Computed values

Calculations on a neutral Mo monovacancy (site 2 of 2) in Mo$_2$RuN$_3$ (Cc) (36-atom cell) with r2SCAN yield a mean outward shift of the defect site's first shell of neighbours of -0.009 Å and a largest shift of a host atom of 0.231 Å.
With r2SCAN, we obtain for Na2AgCuI4 (P-42m) a volume of 37.1 Å³ per atom.
Calculations on Na2InAgH4O4 (I-42m) with MACE-MPA-0 (machine-learned potential) (remark: doubtful: it relaxed to a cell whose proportions differ from the given one's by over 8%) yield a formation energy of -1.06 eV per atom.
With PBEsol, we obtain for Zn$_6$P$_3$I$_2$Br (P31m) a shear modulus (Hill average) of 14.66 GPa, a Young's modulus (Hill average) of 37.98 GPa, a highest zone-centre vibration of the computed cell of 383.4 cm⁻¹, an energy of mixing from Zn2PI and Zn2PBr in the P3m1 structure of -2.154 meV/atom, a Poisson's ratio (Hill average) of 0.295 and a longitudinal speed of sound in a polycrystal of 3.312 km/s.
With PBEsol+D3(BJ), we obtain for a two-dimensional structure of ordered Bi$_3$SbSe$_{5.5}$S$_{0.5}$ (remark: doubtful: it includes the strain energy of another functional's geometry) an energy of mixing from Bi3SbSe6 and Bi3SbS6 as such sheets of 3.335 meV/atom.
Calculations on a two-dimensional structure of PtP$_2$SnSe$_6$ (C2) (2 layers) with PBE yield an electron affinity of 4.33 eV.
As measured, MnRuAs (P-62m) has a volume of 14.76 Å³/atom (diffraction). With SevenNet-l3i5 (machine-learned potential), we obtain for MnRuAs (P$\bar{6}$2m) a volume of 14.9 Å³ per atom.
With RPBE, we obtain for a two-dimensional structure of 2H-tungsten telluride (P6$_3$/mmc) (3 layers) an electron affinity of 3.48 eV.
Calculations on Ti2HfSnS8 (C222) with PBE (remark: doubtful: the cell and its end members may not have kept one structure) yield an energy of mixing from TiSnS4 and TiHfS4 in the I-4m2 structure of 4.905 meV/atom.
With HSE06@PBE, we obtain for a neutral O monovacancy (next to 2 Hf and 1 Sn) in HfSnO$_4$ (Pmn2$_1$) (24-atom cell) a theoretical widest gap near the Fermi level of 2.461 eV and a theoretical gap between filled and empty levels of 2.461 eV.
Calculations on the (10-10) surface of hcp Sr (P63/mmc) (7.2 Å film) with r2SCAN+D4 (remark: doubtful) yield a density of states within about 0.2 eV of the Fermi level of 1.330 states/eV per atom.
With PET-MAD-S 1.6 (machine-learned potential), we obtain for the ordered In$_{0.75}$Ga$_{0.25}$Sb (010) surface (Cm) (4.6 Å film) a surface energy of 0.40 J/m².
With PBEsol, we obtain for Bi incorporated on the Se sublattice in ordered Mg$_{0.5}$Cd$_{0.5}$Se (I$\bar{4}$2d) (1 in 16) a lattice constant a of 6.010 Å, a lattice constant c of 12.25 Å, a mean distance from the doped site to its 4 nearest neighbours of 2.827 Å and a change in volume per atom of 1.802 %.
Calculations on Ga$_2$Se$_2$Te (R$\bar{3}$m) with PET-OMat-S (machine-learned potential) (remark: doubtful: it includes the strain energy of another functional's geometry) yield a formation energy of -0.33 eV per atom.
With PBEsol, we obtain for the (100) surface of Si2CGe (Pmn21) (3.4 Å film) an ionization energy of 4.86 eV.
With PET-MAD-S 1.6 (machine-learned potential), we obtain for the (11-20) surface of GaAl2PAs2 (P3m1) (4.0 Å film) a surface energy of 0.68 J/m².
Calculations on ordered InP$_{0.2}$As$_{0.8}$ (R3m) with SevenNet-l3i5 (machine-learned potential) yield a shear modulus (Hill average) of 23.29 GPa, a Young's modulus (Hill average) of 60.44 GPa, an elastic constant C11 of 83.19 GPa, an elastic constant C12 of 34.54 GPa, an elastic constant C13 of 30.89 GPa and an elastic constant C33 of 88.94 GPa.
Calculations on the ordered Sc$_{0.75}$Al$_{0.25}$N (11$\bar{2}$0) surface (R$\bar{3}$m) (4.7 Å film) with rev-vdW-DF2 yield an electron affinity of 3.57 eV.
Calculations on the ordered Sc$_{0.5}$In$_{0.5}$N (010) surface (C2/m) (6.4 Å film) with LDA yield a theoretical band gap of 0.29 eV.
With r2SCAN, we obtain for the Hf$_2$TiC$_3$ (10$\bar{1}$0) surface (P$\bar{3}$m1) (11.2 Å film) a density of states within about 0.2 eV of the Fermi level of 0.424 states/eV per atom.
With PBE+D3(BJ), we obtain for Al incorporated on the W sublattice (site 1 of 3) in TaW$_3$S$_4$Se$_4$ (P3m1) (1 in 9) a lattice constant a of 3.267 Å, a lattice constant c of 24.81 Å, a mean distance from the doped site to its 6 nearest neighbours of 2.560 Å and a change in volume per atom of 0.884 %.
Calculations on B incorporated on the P sublattice (site 1 of 2) in dimanganese phosphide (P$\bar{6}$2m) (1 in 9) with PBE yield a lattice constant a of 6.028 Å, a lattice constant c of 3.240 Å, a mean distance from the doped site to its 9 nearest neighbours of 2.285 Å and a change in volume per atom of -1.966 %.
Calculations on the 4H-elemental silver (0001) surface (11.7 Å film) with r2SCAN yield a mean distance to the nearest neighbour of 2.895 Å, a distance between the film's outermost nuclei of 9.441 Å and a shortest distance between two atoms of 2.893 Å.
With LDA, we obtain for a neutral Mo monovacancy in 2H-molybdenum diselenide (P6$_3$/mmc) (24-atom cell, Mo-rich) (remark: doubtful: it includes the strain energy of another functional's geometry) a formation energy of 5.49 eV.